[SevenNet-0 (machine-learned potential)] GeSr₂ (space group P6₃/mmc, No. 194): E_f = -0.46 eV atom⁻¹
[MS2] W3TaSi8 (space group P2/m) (remark: doubtful: it includes the strain energy of another functional's geometry): E_f = -0.21 eV atom⁻¹
[PBEsol] CoMnO₆Sr₂ (space group P4/mmm, No. 123): E_f = -2.08 eV atom⁻¹
[PBEsol] Ge₇Si₄Sn₃ (space group R3m, No. 160), ordered, space group R3m, 29% unlike pairs: E_f = 0.08 eV atom⁻¹
[PBEsol] Mg₃STe₂ (space group P3m1, No. 156): E_f = -0.96 eV atom⁻¹
[PBE+U] CoCr₂O₆Tl (space group C2/m, No. 12): E_f = -1.73 eV atom⁻¹
[vdW-DF-cx] ordered In₀.₅Ga₀.₅Se (space group P-6m2, No. 187): E_f = -0.53 eV atom⁻¹
[PBEsol] B20 RhGe (space group P213): E_f = -0.56 eV atom⁻¹; vs expt.: RhGe (Pnma): formation enthalpy = -113.8 kJ/mol (direct synthesis calorimetry)
[PBE+U] CaNiZnF6 (space group P-31c): E_f = -3.07 eV atom⁻¹
[MS2] InK₂Tl (space group F-43m, No. 216) (remark: doubtful: it includes the strain energy of another functional's geometry): E_f = -0.05 eV atom⁻¹
[SevenNet-l3i5 (machine-learned potential)] chalcopyrite As₂GeZn (space group I-42d, No. 122): E_f = -0.17 eV atom⁻¹; vs expt.: formation enthalpy = -73.2 kJ/mol
[LDA] Ni₂Pt (space group Immm, No. 71): E_f = -0.05 eV atom⁻¹
[PET-OMat-S (machine-learned potential)] Co₂NiPtSi₄ (space group Pm, No. 6): E_f = -0.56 eV atom⁻¹
[PET-OMat-S (machine-learned potential)] YScInN3 (space group Imm2): E_f = -1.13 eV atom⁻¹
[PET-MAD-S 1.6+D3(BJ) (machine-learned potential)] C₅PbSi₄ (space group I-4m2, No. 119): E_f = 0.13 eV atom⁻¹
[PET-OMAD-S (machine-learned potential)] Ga₃PSb₂ (space group I4/mmm, No. 139) (remark: doubtful: it relaxed to a cell whose proportions differ from the given one's by over 8%): E_f = 0.05 eV atom⁻¹